Calculated properties

O7 Si1 Sn1 Y2 (Cm) / MACE-MPA-0 (machine-learned potential) / volume: 14.8 A^3/atom
wurtzite indium(III) nitride, under biaxial strain of +0.5% in the (0001) plane / PBEsol / volume: 15.5 A^3/atom; vs experiment: unstrained InN (P63mc): volume 15.39 Å³/atom (diffraction)
In3 Na5 O4 (Pmm2) / r²SCAN+D3(BJ) (remark: doubtful) / DOS within ~0.4 eV of EF: 0.116 states/eV per atom
Fe1 La2 O6 Ti1 (R-3), under biaxial strain of +1% in the (0001) plane / PBE / net magnetic moment μ: 0.40 μB per atom
L10 NiPt (P4/mmm) / PBEsol / crystallographic density Dx: 16.51 g/cm³ / mean nearest-neighbour distance: 2.561 Å / unit-cell parameter a: 3.086 Å / cell parameter along the c axis: 2.681 Å / average of the 8 shortest interatomic distances from the Pt site: 2.561 Å
Mo2S2SeTe (P3m1), +1.2% biaxial strain in the (0001) plane / HSE06 / calculated min. direct gap: 0.517 eV
cadmium(II) fluoride (CdF2), freestanding sheet, +3.2% uniaxial strain along the shortest lattice vector, other dimensions fixed / RPBE / lowest zone-center optical phonon frequency (negative if imaginary): 212.9 cm^-1
Co1 Cu1 (R-3m) / SevenNet-l3i5 (machine-learned potential) / VRH shear modulus G: 69.98 GPa / Hill-averaged Young's modulus: 188.1 GPa / relative total energy (Cm phase taken as zero): 46.79 meV/atom / νH: 0.344 / aggregate compressional wave velocity VP: 5.763 km/s / polycrystalline transverse sound velocity: 2.809 km/s
ordered Hf0.25Zr0.375Ti0.375N (P2/m), under biaxial strain of -1.5% in the (001) plane / SevenNet-l3i5 (machine-learned potential) / volume: 11.0 A^3/atom
Co1 Cs2 F6 Mn1 (P4/mmm) / r2SCAN / calculated k-mesh bandgap (can be wider than the actual bandgap, values under 0.1 eV given as 0): 0.00 eV
C2 Li3 Si1 (Imm2) / PET-MAD-S 1.6 (machine-learned potential) (remark: without LO-TO splitting) / maximum zone-center phonon frequency (no LO-TO splitting): 1882 cm^-1
Cd5 O7 Zn2 (C2/m) / PBEsol / volume: 12.0 A^3/atom
LiC (Immm) / PBE+D3 / volume: 11.5 A^3/atom; vs experiment: volume 11.99 Å³/atom (diffraction)
In1 O6 Sr2 Ta1 (P4/mmm) / HSE06 / calculated energy band gap: 1.91 eV; vs experiment: In1 O6 Sr2 Ta1 (P21/c): band gap 3.84 eV (powder, diffuse reflectance)
silver hydrogen fluoride (AgHF2) (R-3m), at p = 8 GPa / GW (G0W0@PBE) / calculated min. direct gap: 3.815 eV
Ga1 N2 Y1 (P3m1) / PBE / volume: 15.1 A^3/atom
Ag3 Li3 Sn2 (R3m) / rSCAN / DOS within ~0.2 eV of EF: 0.242 states/eV per atom
Ag1 Ga1 Se1 Te1 (Cc), under biaxial strain of -2.4% in the (001) plane / HSE06@PBE / calculated min. direct gap: 1.197 eV
Co1 Cu1 Sn2 (P-3m1), under biaxial strain of -1.5% in the (11-20) plane / r2SCAN / volume: 17.4 A^3/atom
Mo2 Pt1 S8 Ti1 (P3m1), under biaxial strain of +1% in the (0001) plane / PBE+D3(BJ) / DOS within ~0.4 eV of EF: 0.323 states/eV per atom / strain-induced change in total energy: 2.134 meV/atom / half-trace of the in-plane stress tensor (compression negative): 1.946 GPa
beta-disodium disulfide, under biaxial strain of -0.5% in the (0001) plane / PBEsol / perpendicular strain ε⊥ along the (0001) normal: 0.231 %
Al3 Cu2 Ru5 (P2/m), at p = 15 GPa / PBE / DOS within ~0.2 eV of EF: 0.956 states/eV per atom
BaI2 (P-62m) / HSE06@PBE / calculated min. direct gap: 3.947 eV
ordered Na0.5Li0.5WO2 (C2/m), uniaxially strained by +3% along [010] / PET-OMat-S (machine-learned potential) / strain-induced change in total energy: 1.755 meV/atom / uniaxial stress (+ tensile, − compressive): 1.167 GPa